Calculated properties

## GeBi₂Sb₂Se₇ in P3m1, under +1.5% shear between [11̄00] and [0001]
PBE0@PBE results
remark: doubtful: the step to a band edge, which was taken from another method's bands, may not hold here
theoretical smallest valence-to-conduction band gap at the same k-point: 0.738 eV

## CdMnSe₂ in C2/m, -1% biaxial strain parallel to (010)
PBE results
magnetic moment: 0.00 μ_B/atom

## LuZn₃PAs₂ in P6̄m2, [0001] axis strained uniaxially by -0.5%
PBE0@PBE results
theoretical smallest valence-to-conduction band gap at the same k-point: 2.364 eV

## TaReAl₁₀ in P312
SCAN results
remark: doubtful: it includes the strain energy of another functional's geometry
enthalpy of formation: -0.25 eV/atom

## InGa₃N₄ in P3m1
RPBE results
remark: doubtful: it includes the strain energy of another functional's geometry
enthalpy of formation: -0.25 eV/atom

## Cd2GeSiO6 in R3
HSE06 results
theoretical smallest valence-to-conduction band gap at the same k-point: 3.904 eV

## PtS2 in Fd-3m, on the lattice of SnS2
HSE06@PBE results
theoretical Eg: 1.86 eV
experiment: unstrained PtS2 (P-3m1): band gap = 0.95 eV

## PtPdSi in F4̄3m
PBEsol results
remark: without LO-TO splitting
highest Γ-point phonon frequency: 331 cm^-1

## Pd₂GeSi in Pm
PET-OMat-S (machine-learned potential) results
volume per atom: 15.3 Å^3/atom

## W3VS8 in Pmm2
r2SCAN+rVV10 results
remark: doubtful: it includes the strain energy of another functional's geometry
enthalpy of formation: -0.99 eV/atom

## Ca₆SnGeO₂ in P4/mmm, +1.2% biaxial strain parallel to (001)
HSE06 results
theoretical smallest valence-to-conduction band gap at the same k-point: 0.297 eV

## RuCoAl2 in Fm-3m
PET-MAD-S 1.6 (machine-learned potential) results
shear modulus (VRH average): 127.0 GPa
E_Hill: 314.4 GPa
single-crystal elastic constant C11: 346.2 GPa
single-crystal elastic constant C12: 126.0 GPa
single-crystal elastic constant C44: 139.8 GPa
ν_VRH: 0.237

## Co₃Ni₄Ge₄ in P3m1, +1% biaxial strain parallel to (112̄0)
PBEsol results
lattice constant a: 3.940 Å
unit-cell parameter c: 9.913 Å
density: 8.835 g/cm³
avg. NN distance rNN: 2.344 Å
shortest bond length from Co to its first coordination sphere: 2.259 Å
distance from Co to its farthest first-shell neighbor: 2.615 Å

## lonsdaleite-type tin
GFN1-xTB (tight binding) results
volume per atom: 34.5 Å^3/atom
experiment: Sn (I41/amd): volume = 27.05 Å³/atom (diffraction)

## HfPtTe4 in P2/m
PBE+D3(BJ) results
⟨d⟩ from the Te site to its 3 NNs: 2.805 Å

## HfSnGeSi3N8 in Pm, at 1.5 GPa
HSE06@PBE results
theoretical Eg: 3.27 eV

## rutile-type silica
AM05 results
remark: doubtful: it includes the strain energy of another functional's geometry
enthalpy of formation: -2.68 eV/atom
experiment: formation enthalpy = -874.4 kJ/mol, or -3.0207 eV/atom (stishovite, 298 K)

## Ga3Al3P4As2 in Pmm2, +1% uniaxial strain along [010]
PBE results
theoretical smallest valence-to-conduction band gap at the same k-point: 1.342 eV

## KLiH₂O₂ in Pm
PBE results
shortest bond length from H to its first coordination sphere: 0.969 Å
distance from H to its farthest first-shell neighbor: 0.973 Å

## antifluorite potassium selenide in Fm3̄m
PBE results
electron effective mass m*: 0.32 mₑ

## orthorhombic perovskite barium titanate, -2% biaxial strain parallel to (001)
optB88-vdW results
volume per atom: 12.9 Å^3/atom
experiment: unstrained BaTiO3 (Amm2): volume = 12.87 Å³/atom (diffraction)

## Hf₂Ag in I4/mmm
PET-OMat-S (machine-learned potential) results
enthalpy of formation: -0.13 eV/atom

## HfZrC₂ in P4/mmm, [001] axis strained uniaxially by +1%
PBE results
volume per atom: 12.9 Å^3/atom

## Cs₅RbI₆ in P3̄m1
PBEsol results
electron effective mass m*: 0.33 mₑ

## 1T-platinum diselenide in P3̄m1, +1.5% biaxial (0001) strain at constant perpendicular cell length
PBE results
density of states N(E) averaged over approximately EF ± 0.2 eV: 0.236 states/eV per atom
⟨vF⟩: 4.626 10⁵ m/s

## CoNiCu₂ in P3m1, -2% biaxial strain parallel to (0001)
PBE results
volume per atom: 11.1 Å^3/atom

## PbVCSn in P3m1
PBE results
remark: doubtful
V-site bond distance averaged over the first neighbor shell: 1.917 Å

## zirconium titanate in I4̄m2, -1% biaxial strain parallel to (001)
PBEsol results
volume per atom: 12.7 Å^3/atom

## tungsten diphosphide in C2/m, [001] axis strained uniaxially by -2.4%
LDA results
theoretical Eg: 0.00 eV
experiment: unstrained WP2 (Cmc21): band gap = 0 eV (a metal, no gap)

## CdZn3O4 in Amm2, +0.5% biaxial strain in the (001) plane
PBE results
distance from Zn to its farthest first-shell neighbor: 2.064 Å
ε⊥ (normal to the (001) plane): -0.768 %

## TaW5CN5 in P3m1
PBE results
density of states N(E) averaged over approximately EF ± 0.4 eV: 0.401 states/eV per atom

## MgZnO2 in Pmn21, +2% uniaxial strain along [010]
PBE results
electron effective mass m*: 0.28 mₑ